La2Ni2O7 in Fd-3m
functional: PBEsol
formation energy: -1.9 eV per atom

SrRh4P3 in P4/mmm
functional: rSCAN
remark: doubtful: it includes the strain energy of another functional's geometry
formation energy: -1.0 eV per atom

Rb2InBiCl6 in R3
functional: MACE-MPA-0 (machine-learned potential)
lowest optical phonon at the zone centre (negative if imaginary): 43.99 cm⁻¹

BiSbOSe2 in Cmc21
functional: PBEsol
theoretical band gap: 0.4 eV

In5As3S3 in Pmm2
functional: HSE06
lattice constant a: 4.190 Å
lattice constant b: 12.55 Å
lattice constant c: 6.009 Å
density: 4.705 g/cm³
mean distance to the nearest neighbour: 2.512 Å
shortest distance from S to its first shell of neighbours: 2.394 Å

FePt2Ga in P4/mmm
functional: LDA
bulk modulus: 237 GPa

C6H6O7 in P212121, at 2 GPa
functional: r²SCAN+D3(BJ)
lattice constant a: 6.082 Å
lattice constant b: 8.105 Å
lattice constant c: 13.08 Å
density: 1.958 g/cm³
mean distance to the nearest neighbour: 1.129 Å
shortest distance from O to its first shell of neighbours: 0.987 Å
experiment: C6H6O7 (P212121): a = 6.266, b = 8.659, c = 13.504 Å (292 K, diffraction, on the paper's own axes)

gadolinium dicarbide in C2/c
functional: PBEsol
magnetic moment: 2.3 μB per atom

Mg4CuS5 in Immm
functional: MGGAC
theoretical band gap: 0.0 eV

W2PtAl3 in R-3m
functional: RPA@r²SCAN
formation energy: -0.3 eV per atom

Co3RuNi4Si4 in P-1, -2% biaxial strain in the (100) plane
functional: r2SCAN
density of states within about 0.4 eV of the Fermi level: 0.737 states/eV per atom
energy relative to the unstrained cell: 9.287 meV/atom
mean in-plane stress, positive in tension: -6.810 GPa

MnCo4Al2Cd in Pmmm
functional: AM05
magnetic moment: 0.5 μB per atom

Ni8Mg in I4/mmm, on the lattice of Ni8Al
functional: HSE06
density of states within about 0.2 eV of the Fermi level: 0.226 states/eV per atom
spin polarisation near the Fermi level: -6.53 %
largest spin moment on one atom: 0.792 μB

CoNiSi2 in P21, on the lattice of CoPtSi2
functional: r2SCAN
density of states within about 0.2 eV of the Fermi level: 0.470 states/eV per atom

Ta3RhFe2Al3 in P-62m
functional: r2SCAN
bulk modulus: 208 GPa

ytterbium dibromide in Pnnm
functional: MS-PBEl
volume: 34 Å³ per atom
experiment: volume 33.46 Å³/atom (diffraction)

titanium(II) chloride in Fmm2, +1% biaxial strain in the (010) plane
functional: PBEsol+DMFT
largest lasting moment of a d shell in the paramagnet: 0.000 μB
largest instantaneous moment of a d shell: 1.553 μB

Ga6PAs5 in Cm, -1% biaxial strain in the (010) plane
functional: HSE06@PBE
theoretical band gap: 1.5 eV

BaBi2 in Cmcm
functional: MACE-MPA-0 (machine-learned potential)
volume: 38 Å³ per atom

NiZrO3 in R-3
functional: SCAN
magnetic moment: 0.4 μB per atom

CdSnF6 in R-3
functional: r2SCAN
theoretical band gap: 4.8 eV

Cu3GeTe2 in P63/mmc
functional: HSE06
theoretical band gap: 0.0 eV

dibismuth tritelluride in P-3m1, -1% biaxial strain in the (0001) plane
functional: PBEsol+D3(BJ)
hole mass (harmonic mean over directions): 0.432 m_e
experiment: unstrained Bi2Te3 (R-3m): hole mass 0.2 m_e (300 K)

MgPb4S5 in R-3m, -0.5% uniaxial strain along [11-20]
functional: PBEsol
volume: 24 Å³ per atom